Simulation summary

According to PET-MAD-S 1.6 (machine-learned potential), the La-Pd-Au-Sn compound LaPdAuSn2 (space group P4/nmm) has a volume of 23.4 Å³ per atom.

Measurements on KNiCl3 (P63cm) find a volume of 23.80 Å³/atom (diffraction). According to PBEsol, potassium nickel trichloride (KNiCl3) (space group Pm-3m) (remark: not the ground state; doubtful) has a volume of 20.3 Å³ per atom.

According to r2SCAN+D3(BJ), InGaS3 (indium gallium sulfide) (space group R3m) has a volume of 20.5 Å³ per atom.

As measured, W (Im-3m) has a volume of 15.85 Å³/atom (diffraction). According to vdW-DF3-opt2, tungsten (W) (space group Fd-3m) has a volume of 16.5 Å³ per atom.

According to r²SCAN, the Mn-Ni-Cu compound MnNi5Cu6 (space group Immm) (at 6 GPa) has a volume of 10.9 Å³ per atom.

At the PBEsol level, the La-Co-Sn compound La6CoSn2 (space group P-62m) (-0.75% biaxial strain in the (0001) plane) shows a volume of 28.8 Å³ per atom.

According to PBEsol, Mg2Ni2Si3 (magnesium nickel silicide) (space group C2/m) (at 2 GPa) has a volume of 13.7 Å³ per atom.

According to PET-MAD-S 1.6 (machine-learned potential), K2Au2ZrTe4 (potassium gold zirconium telluride) (space group P2) (C222 order with 50% unlike pairs) has a volume of 32.6 Å³ per atom.

According to r²SCAN, SrAg2BiF8 (space group P-1) has a volume of 15.1 Å³ per atom.

At the r²SCAN level, ScTiHf2Pd12 (space group I4/mmm) (-1.5% uniaxial strain along [100]) shows a volume of 15.4 Å³ per atom.

At the PET-OMat-S (machine-learned potential) level, PbAg2GeS3Se (space group P21) shows a volume of 24.5 Å³ per atom.

According to PBEsol, the Mn-Pt-Co-Ni compound MnPt4CoNi3 (space group Imm2) (+3% biaxial strain in the (001) plane) has a volume of 13.4 Å³ per atom.